First-principles data

orthorhombic copper germanium selenide, Zn atom occupying a Cu lattice site, 25% Zn-doped / optB86b-vdW / density of states within about 0.4 eV of the Fermi level: 0.171 states/eV per atom
copper germanium sulfide (Cu₂GeS₃) in No. 44, Zn atom occupying a Cu lattice site, substituted fraction x = 1/10 / HSE06 hybrid DFT / density of states within about 0.4 eV of the Fermi level: 0.091 states/eV per atom
ordered PtS₀.₇₅Te₁.₂₅ in No. 156, Br atom occupying a Te lattice site (site 2 of 5), substituted fraction x = 1/20 / r2SCAN+D3(BJ) / substitution energy: 0.44 eV
Ga2Al3N5 in C2/m, (001) surface, 9.2 Å film / HSEsol / calculated band gap: 2.88 eV; vs experiment: Ga2Al3N5 (alloy, P63mc): band gap 5.0 eV (film, 10 K, band-edge photoluminescence peak)
tungsten (W) in No. 223, vanadium substitutional (12-fold site), substituted fraction x = 1/32 / DFT (PBEsol) / substitution energy: -0.13 eV
radium oxide (RaO) in No. 225, (110) slab, t_film = 22.1 Å / TPSS (remark: doubtful: it includes the strain energy of another functional's geometry) / surface energy: 0.61 J/m2
ordered Mg₀.₅Zn₀.₅Se in No. 8, neutral vacancy on the Zn sublattice (site 3 of 3), 24 atoms per supercell / r2SCAN meta-GGA / calculated widest gap near the Fermi level: 1.983 eV / calculated gap between filled and empty levels: 0.000 eV
V₃Ru(110) surface in No. 225, t_film = 4.2 Å / r2SCAN+SOC / surface energy: 2.90 J/m2
SrCa₃MgIn₃ in No. 160 / PET-OMat-S (machine-learned potential) / transverse speed of sound in a polycrystal: 1.996 km/s / elastic Debye temperature: 212.1 K
Sr6Te3S2Se in C2 / BEEF-vdW (remark: doubtful) / mean electron effective mass: 0.40 m_e
Y3FeAl3Sn2 in P-62m, neutral Al vacancy, 27-atom cell, from the pure elements / PET-OMat-S (machine-learned potential) / formation energy: 2.04 eV
ordered ZrS₀.₅Se₁.₅ in No. 31 / PET-OMAD-S+D3(BJ) (machine-learned potential) / formation energy: -1.40 eV/atom
InGa₂BNP₃ in No. 1 / DFT (PBEsol) / longitudinal speed of sound in a polycrystal: 6.330 km/s / transverse speed of sound in a polycrystal: 3.587 km/s / elastic Debye temperature: 467.8 K
BaV2P4O14 in P-1, Cd substituting for V, 1 in 4 / HSE06 hybrid DFT / substitution energy: 4.93 eV
Bf-titanium monoboride(100) surface, t_film = 9.8 Å / HSEsol / calculated band gap: 0.00 eV; vs experiment: bulk TiB (Pnma): band gap 0 eV (a metal, no gap)
CdInPSe(112̄0) surface in No. 160, t_film = 4.2 Å / r2SCAN meta-GGA / ionization energy: 5.83 eV
ordered Mg₀.₂₅Zn₀.₇₅O, (100) slab, ~11 Å thick / WC / electron affinity: 3.32 eV
Nb₄V₂Mo₃(0001) surface in No. 164, t_film = 16.3 Å / DFT-LDA (remark: doubtful: it includes the strain energy of another functional's geometry) / surface energy: 3.36 J/m2
MoSi2-type Au₂Al, Mg atom occupying an Al lattice site, substituted fraction x = 1/9 / r2SCAN meta-GGA / substitution energy: -0.59 eV
In₅CP₂N₂ in No. 12 / DFT (PBEsol) (remark: doubtful: the cell and its end members may not have kept one structure) / energy of mixing from In5CN4 and In5CP4 in the I4/m structure: 115.0 meV/atom
Ti₅Ta₃N₄ in No. 99, W atom occupying a Ti lattice site (site 1 of 5), substituted fraction x = 1/20 / BEEF-vdW / substitution energy: 0.28 eV
Co₂NiGa₃(110) surface in No. 123, t_film = 3.9 Å / r2SCAN+rVV10 / density of states within about 0.2 eV of the Fermi level: 0.334 states/eV per atom / spin polarisation near the Fermi level: 12.56 % / largest spin moment on one atom: 1.746 μB
BaTi4O6 in P4/mmm / r2SCAN meta-GGA / density of states within about 0.4 eV of the Fermi level: 0.433 states/eV per atom
Co₆Pd in No. 139 / r2SCAN meta-GGA / lattice constant a: 2.565 Å / lattice constant c: 24.48 Å / density: 9.484 g/cm³ / mean distance to the nearest neighbour: 2.475 Å / shortest distance between two atoms: 2.456 Å
Sc₃Zr₂Co₂(001) surface in No. 12, t_film = 7.4 Å / r2SCAN meta-GGA / surface energy: 1.52 J/m2
YSc5Ga2N8 in Cm, neutral N vacancy (site 8 of 8), 48-atom cell / r2SCAN meta-GGA / mean outward shift of the defect site's first shell of neighbours: 0.097 Å / largest shift of a host atom: 0.114 Å
K₂TeBr₄I₂ in No. 87, Bi atom occupying a Te lattice site, substituted fraction x = 1/4 / mBEEF (remark: doubtful: the moment doesn't fit the electron count, so bands are partly filled on this k-mesh) / net spin moment of the cell: 0.751 μB / largest spin moment on one atom: 0.113 μB
CaHfAg₂Sb₄ in No. 99, neutral vacancy on the Sb sublattice (next to 2 Ca, 2 Hf and 6 Sb), 32-atom simulation cell, with respect to the elemental phases / r2SCAN+D3(BJ)-ATM (remark: doubtful: it includes the strain energy of another functional's geometry) / formation energy: 0.32 eV
Mg2Au2Ag in P4/mbm, neutral Au vacancy, 30-atom cell / vdW-DF2 / density of states within about 0.4 eV of the Fermi level: 0.338 states/eV per atom
CoNi in P-3m1 / PBEsol+DMFT / largest lasting moment of a d shell in the paramagnet: 0.770 μB / largest instantaneous moment of a d shell: 1.611 μB / mass enhancement of the quasiparticles: 2.142
Pt₃Cu₄ in No. 146, Co atom occupying a Cu lattice site (site 1 of 2), substituted fraction x = 1/16 / r2SCAN meta-GGA / density of states within about 0.4 eV of the Fermi level: 0.616 states/eV per atom / spin polarisation near the Fermi level: -7.55 % / net spin moment of the cell: 2.948 μB / largest spin moment on one atom: 2.145 μB
Zr3Ag5 in P4/mmm, (110) surface, 11.8 Å film / r2SCAN meta-GGA / surface energy: 1.33 J/m2